DFT results

| Formula | Space group | Case | Functional | Remark | Highest-frequency Γ mode without LO–TO splitting [cm⁻¹] | measured |
|---|---|---|---|---|---|---|
| wurtzite ZnS | P63mc | +2.4% shear strain between [11-20] and [1-100] | GGA-PBE | without LO-TO splitting | 322 | unstrained ZnS (F-43m): highest zone-centre phonon 278 cm⁻¹ (at 16 K, by Raman scattering) |
| W2MoSi6 | No. 21 | ε_biax = +2.4% in the (100) plane | MACE-MPA-0 (machine-learned potential) | without LO-TO splitting | 381 | - |
| cristobalite-type BPO4 | No. 82 | ε_biax = +1.6% in the (001) plane | GGA-PBEsol | without LO-TO splitting | 1104 | - |
| Al2B4N3P3 | Amm2 | - | PET-OMAD-S+D3(BJ) (machine-learned potential) | without LO-TO splitting | 1325 | - |
| RuCuAl12 | No. 38 | at p = 10 GPa | r²SCAN | without LO-TO splitting | 490 | - |
| ordered CdSe0.8Te0.2 | No. 119 | - | GGA-PBEsol | without LO-TO splitting | 191 | - |
| ordered Mg0.5Zn0.5Te | No. 156 | ε_biax = +1.5% in the (11-20) plane | GGA-PBEsol | without LO-TO splitting | 255 | - |
| ordered PtGe0.25Si0.75 | No. 146 | cell parameters taken from Co4GeSi3 | GGA-PBEsol | without LO-TO splitting | 498 | - |
| ordered Al0.75In0.25As | No. 215 | uniaxial strain ε = +1% along [110] | GGA-PBE | without LO-TO splitting | 351 | - |
| Ag4CTe6O | No. 189 | - | SevenNet-0 (machine-learned potential) | without LO-TO splitting | 560 | - |
| zinc-blende Si0.5Ge0.5 | No. 216 | under biaxial strain of -2.25% in the (001) plane, other dimensions fixed | Tersoff (force field) | without LO-TO splitting | 476 | Si0.5Ge0.5 (diamond-type random alloy, Fd-3m): highest zone-centre phonon 490 cm⁻¹ (film, 300 K, Raman scattering) |
| HfTa2C3 | No. 164 | - | GGA-PBE | without LO-TO splitting | 645 | - |
| cubic BaZrO3 | Pm-3m | - | SevenNet-0 (machine-learned potential) | without LO-TO splitting | 472 | highest zone-centre phonon 516 cm⁻¹ (cubic perovskite, single crystal, infrared reflectivity with Kramers-Kronig analysis) |
| TlInP2 | No. 160 | under biaxial strain of +2% in the (11-20) plane, other dimensions fixed | MACE-MPA-0+D3(BJ) (machine-learned potential) | without LO-TO splitting | 305 | - |
| InGaP2 | P3m1 | +4.5% biaxial strain in the (0001) plane | GFN1-xTB (tight binding) | without LO-TO splitting | 350 | unstrained InGaP2 (alloy, F-43m): highest zone-centre phonon 372 cm⁻¹ (infrared transmission) |
| ZnSnO3 | No. 160 | ε_biax = +1.2% in the (0001) plane | rev-vdW-DF2 | without LO-TO splitting | 555 | - |